## La3S4 (I-43d)
r2SCAN results
volume: 24.0 Å³ per atom
measured: volume = 23.52 Å³/atom (diffraction)

## cubic barium stannate
r2SCAN results
volume: 14.1 Å³ per atom
measured: volume = 13.87 Å³/atom (diffraction)

## HfMoGe (#62)
r2SCAN results
volume: 17.1 Å³ per atom

## Mn$_3$WO$_6$ (#148)
r2SCAN results
volume: 11.7 Å³ per atom
measured: volume = 11.96 Å³/atom (diffraction)

## B2 NiGa
revTPSS results
volume: 11.8 Å³ per atom
measured: volume = 12.02 Å³/atom (diffraction)

## Mg$_3$Ir (#194)
r2SCAN results
volume: 18.3 Å³ per atom
measured: volume = 18.43 Å³/atom (diffraction)

## Y$_4$Se$_7$ (#111)
r2SCAN+rVV10 results
volume: 23.8 Å³ per atom

## AgZn2GaS4 (Pmn21)
r2SCAN results
volume: 20.6 Å³ per atom

## Mg$_4$V$_2$O$_9$ (#165)
r2SCAN+U results
volume: 9.9 Å³ per atom

## Li$_2$CuSb (#216)
PBEsol results
volume: 15.2 Å³ per atom

## Al$_2$Ti$_7$O$_{15}$ (#12)
r2SCAN results
volume: 10.4 Å³ per atom
measured: volume = 10.13 Å³/atom (diffraction)

## GaSeCl (#58)
HSE06+D3 results
volume: 24.5 Å³ per atom

## Hf$_2$Sn (#194)
r2SCAN+rVV10 results
volume: 21.1 Å³ per atom

## Ag$_2$CdSiTe$_4$ (#121)
HSE06+D3 results
volume: 29.9 Å³ per atom

## wurtzite BP (P63mc)
r2SCAN+rVV10 results
volume: 11.6 Å³ per atom
measured: BP (F-43m): volume = 11.68 Å³/atom (diffraction)

## MgTi$_2$O$_2$(PO$_4$)$_2$ (#14)
r2SCAN0 results
volume: 11.4 Å³ per atom

## ordered HgSe$_{0.75}$S$_{0.25}$ (#115)
r2SCAN results
volume: 28.6 Å³ per atom

## Li$_3$YIn$_4$ (#155)
r2SCAN+rVV10 results
volume: 22.0 Å³ per atom

## ordered BeTe$_{0.6}$Se$_{0.4}$ (#119)
r2SCAN results
volume: 20.5 Å³ per atom

## HfCuGeAs (#129)
r2SCAN results
volume: 16.4 Å³ per atom

## Tb2TeS2 (Pnma)
HSE06 results
volume: 24.3 Å³ per atom

## Ti2Co6C (Fm-3m)
r2SCAN results
volume: 10.5 Å³ per atom

## HgGa$_2$Se$_2$ (#166)
rev-vdW-DF2 results
volume: 27.4 Å³ per atom

## Hf$_4$C$_3$N (#166)
r2SCAN results
volume: 12.3 Å³ per atom